Computed values

formula  symmetry  system  method  result  measured
InGaSSe  R3m  -  PBE+D3(BJ)  cell volume per atom 25.1 Å^3/atom  -
Ni7Si4  P-6m2  Al substituting for Si (3-fold site), 25% Al  DFT-PBE  a-axis lattice constant 3.894 angstrom; lattice constant c 9.890 angstrom; doped-site bond distance d_avg, averaged over the 3 nearest neighbours 2.248 angstrom; ΔV_atom/V_atom 2.083 %  -
In₂AlSb₂As(112̄0)  P3m1  11.1 Å slab  PBE+D3(BJ)  electron affinity (EA) 4.03 eV  -
BaS₂  C2/c  neutral missing barium atom, periodic cell with 24 atoms  DFT-r2SCAN  average outward displacement of the defect's nearest neighbors 0.037 angstrom; largest displacement of a host atom 0.144 angstrom  -
Ge5Si11  Pm  Ga substituting for Ge (site 3 of 5), 1 in 10  DFT-PBEsol  a-axis lattice constant 6.780 angstrom; cell length b 3.871 angstrom; lattice constant c 12.97 angstrom; doped-site bond distance d_avg, averaged over the 4 nearest neighbours 2.415 angstrom; ΔV_atom/V_atom 0.099 %  -
TiSiC2  P3m1  -  DFT-PBEsol  orientationally averaged effective hole mass (harmonic average) 0.324 m_e; polycrystalline shear modulus in the Voigt-Reuss-Hill approximation 77.81 GPa; Young's modulus E in the Hill approximation 204.0 GPa; elastic tensor component C11 348.2 GPa; elastic tensor component C12 133.2 GPa  -
Cd₃Hg₂S₄Se  Cm  neutral sulfur interstitial, relative to the pure elements, supercell of 30 atoms  SevenNet-0 (machine-learned potential)  defect formation energy 0.95 eV  -
SiSn  P6̄m2  -  DFT (LDA)  highest Gamma-point phonon wavenumber of the calculated cell 448.6 cm-1  -
PtCuAl₄  R3̄m  neutral copper interstitial, periodic cell with 24 atoms  AM05  near-Fermi-level density of states (DOS, window half-width ≈ 0.4 eV) 0.320 states/eV per atom  -
PbSnS₂(100)  C2/m  20.6 Å slab  DFT-HSE06  valence band maximum below the vacuum level 4.47 eV  -
NaAlGe  P4/nmm  -  DFT-PBE  near-Fermi-level density of states (DOS, window half-width ≈ 0.4 eV) 0.155 states/eV per atom  -
beta-Ga₂O₃  C2/m  substitutional nitrogen on the oxygen site (site 1 of 3), site fraction 1/18  PBE0+D4  calculated widest band gap in the vicinity of the Fermi level 4.318 eV; calculated energy gap between occupied and unoccupied states 4.318 eV; total spin magnetic moment of the cell 1 μ_B; maximum local spin moment 0.651 μ_B  undoped Ga2O3 (beta, monoclinic, C2/m): band gap 4.6 eV (powder, 300 K, diffuse reflectance)